At the DFT (r2SCAN) level, Cu4Au7Ge (copper gold germanide) [P4/mmm] shows a volume of 15.4 Å³ per atom.
According to DFT (r2SCAN), intermetallic NbNi2Zn [P63/mmc] has a volume of 13.3 Å³ per atom.
According to r2SCAN+rVV10, ordered CdSn0.25Ge0.5Si0.25As2 [P2] has a volume of 25.4 Å³ per atom.
At the DFT (r2SCAN) level, intermetallic ScHfOs2 [Fm-3m] shows a volume of 16.7 Å³ per atom.
According to r2SCAN+U, Mn2HF3 [P2/m] has a volume of 12.3 Å³ per atom.
At the r2SCAN+rVV10 level, Pb5InTe4 (lead indium telluride) [I4/mmm] shows a volume of 33.3 Å³ per atom.
According to DFT (r2SCAN), NiVOSeBr [Pmmn] has a volume of 19.0 Å³ per atom.
At the DFT (r2SCAN) level, SrSnV2WO11 [Pc] shows a volume of 14.7 Å³ per atom.
Experiment gives Mn3Si (Fm-3m) a volume of 11.67 Å³/atom (diffraction). According to DFT (r2SCAN), Mn3Si (manganese silicide) [I4/mmm] has a volume of 12.0 Å³ per atom.
At the DFT (r2SCAN) level, ZnIn3AsSe4 [R3m] shows a volume of 29.9 Å³ per atom.
At the DFT (r2SCAN) level, Fe6Si6H [P21] shows a volume of 10.2 Å³ per atom.
According to DFT (r2SCAN), ordered Ga0.8Al0.2As [I-4] has a volume of 22.8 Å³ per atom.
At the r2SCAN+U level, W5SbO18(NO2) [C2] shows a volume of 13.1 Å³ per atom.
At the DFT (r2SCAN) level, GeSi4S6 [F-43m] shows a volume of 24.8 Å³ per atom.
At the DFT (r2SCAN) level, Ca3Ta2Nb4O12 [Pmc21] shows a volume of 12.6 Å³ per atom.
At the r2SCAN+rVV10 level, intermetallic NaAlSn5 [P21] shows a volume of 31.6 Å³ per atom.
At the DFT (r2SCAN) level, PaCuC2 (protactinium copper carbide) [P4/nmm] shows a volume of 11.9 Å³ per atom.
According to r2SCANh, Rb4Hf4Ge3O16 [R3m] has a volume of 20.4 Å³ per atom.
According to DFT (r2SCAN), Ti3W2ReSi12 (titanium tungsten rhenium silicide) [C222] has a volume of 13.5 Å³ per atom.
According to DFT (r2SCAN), Pb4Ti3VO12 [I4mm] has a volume of 13.3 Å³ per atom.
At the DFT (r2SCAN) level, CaMg2N2 [P-3m1] shows a volume of 13.1 Å³ per atom.
Measurements on KReO4 (I41/a) find a volume of 16.92 Å³/atom (diffraction). At the r2SCAN+rVV10 level, KReO4 [I41/a] shows a volume of 16.3 Å³ per atom.
According to r2SCAN+rVV10, Be2(NH3)B2N2F4 [P1] has a volume of 10.0 Å³ per atom.
According to DFT (r2SCAN), Cu6Cr3RhMo4O24 [P1] has a volume of 11.0 Å³ per atom.